We ran r²SCANh on tetragonal BiLaOS2 and found that its calculated Eg^dir is 1.40 eV, its ρ is 6.18 g/cm3 and its ΔE vs. competing phases is -5 meV per atom. In experiments on it, the band gap is 1.0 eV (tetragonal layered, CeOBiS2 type, powder, diffuse reflectance).

We ran r²SCAN+rVV10 on BrCa2FeO3 (P4/nmm) and found that its calculated Eg^dir is 1.95 eV.

When RbTl4Cl5 (R-3m) is calculated with r²SCAN+rVV10, the calculated Eg^dir is 3.04 eV.

When AlBe2CuSe4 (I-4) is calculated with r²SCANh, the calculated Eg^dir is 3.00 eV and the ρ is 4.58 g/cm3.